Computed values

| crystal | symmetry | case | measured | functional | remark | result |
|---|---|---|---|---|---|---|
| CoNiAl2 | P4/mmm | - | - | DFT (PBEsol) | - | density of states within about 0.4 eV of the Fermi energy 0.551 states/eV per atom |
| ScGe2SbS5 | #156 | free-standing 2D crystal, 1 layer | - | r2SCAN meta-GGA | doubtful: it includes the strain energy of another functional's geometry | formation energy from the elements -0.73 eV atom⁻¹ |
| Sn2SSe3 | P-3m1 | sheet, 2 layers | - | HSE06 hybrid DFT | - | calculated E_g^dir 1.501 eV |
| HfZrGe2O8 | I-4m2 | - | - | DFT (PBEsol) | - | formation energy from the elements -2.69 eV atom⁻¹ |
| Ba2LaCu2TaO8 | #123 | point defect Va_Cu^{×}, 28-atom cell, from the pure elements | - | DFT (PBE) | doubtful: it includes the strain energy of another functional's geometry | defect formation enthalpy ΔH_f 1.50 eV |
| Si2SnGe | #11 | - | - | DFT (PBE) | doubtful: it includes the strain energy of another functional's geometry | excess enthalpy over a mechanical mixture of R-3m SiSn and R-3m SiGe 21.41 meV atom⁻¹ |
| copper germanium selenide (010) surface | #9 | 17.6 Å film | bulk Cu2GeSe3 (Cc): band gap = 0.81 eV (300 K, optical absorption edge) | PW91 | doubtful: the gap is so narrow that the bands may be crossed or inverted | calculated E_gap 0.09 eV |
| Sc4Se3Te3 | - | point defect Va_Se^{×} (6-fold site) in a sheet, 20-atom cell | - | DFT (PBE) | - | calculated width of the largest electronic gap close to E_F 0.353 eV; calculated E_gap (HOMO-LUMO) 0.269 eV |
| HfSiC2 | P63mc | (11-20) surface, 6.6 Å film | - | DFT-LDA | doubtful: it includes the strain energy of another functional's geometry | surface formation energy 1.79 J/m² |
| CdCl2-type nickel(II) chloride | #166 | - | - | DFT-LDA | - | total magnetic moment per atom 0.67 Bohr magnetons per atom |
| PdNiSi (10-10) surface | #189 | 5.3 Å film | - | DFT (PBEsol) | - | vacuum work function 4.62 eV |
| FeB-type TiSi | Pnma | (010) surface, 7.2 Å film | - | DFT (PBE) | - | density of states within about 0.2 eV of the Fermi energy 0.691 states/eV per atom |
| 3C-SiC | F-43m | (110) surface, 4.6 Å film, hydrogen-capped | - | rSCAN | - | E_vac − E_CBM 2.39 eV |
| InGa2AlO6 | R3 | - | - | DFT (PBEsol) | - | lattice constant a 5.082 angstrom; unit cell dimension c 13.46 angstrom |
| In2PAs | I-42d | (110) surface, 4.2 Å film | - | DFT (PBEsol) | - | VBM depth below vacuum 5.24 eV |
| fcc lanthanum (001) surface | - | 5.1 Å film | - | r2SCAN meta-GGA | - | mean NN distance 3.630 angstrom; film thickness (nucleus to nucleus) 2.490 angstrom; shortest nearest-neighbor distance 3.630 angstrom |
| alpha-sodium iridate | - | iridium-site bismuth, dopant: Bi, 25% | - | DFT-LDA | - | density of states within about 0.4 eV of the Fermi energy 0.412 states/eV per atom; spin polarisation near the Fermi level -19.50 %; M_tot per cell 1.744 μB; largest on-site spin moment 0.540 μB |
| Ga3AlN4 | #8 | - | - | r2SCAN meta-GGA | - | volume per atom 11.2 Å³ per atom |
| BaSiN2 (001) surface | #64 | 11.5 Å film | - | PET-MAD-S 1.6 (machine-learned potential) | - | surface formation energy 1.45 J/m² |
| 2H-lead(II) iodide | #164 | free-standing 2D crystal, 3 layers | - | CHGNet 0.3.0+D3(BJ) (machine-learned potential) | - | cleavage energy E_cl 0.19 J/m² |
| Nb2MoN3 | #63 | - | - | DFT-LDA | - | volume per atom 10.1 Å³ per atom |
| Ti5CN4 | Immm | (010) surface, 8.5 Å film | - | r2SCAN meta-GGA | - | vacuum work function 3.04 eV |
| indium bismuthide | - | thin (100)-oriented layer, about 12 Å thick, with P for the outermost Bi | - | DFT-LDA | doubtful | density of states within about 0.2 eV of the Fermi energy 0.236 states/eV per atom |
| Cd2SiMoO7 | #8 | - | - | DFT (PBEsol) | - | lattice constant a 6.618 angstrom; b-axis lattice constant 9.148 angstrom; unit cell dimension c 5.070 angstrom |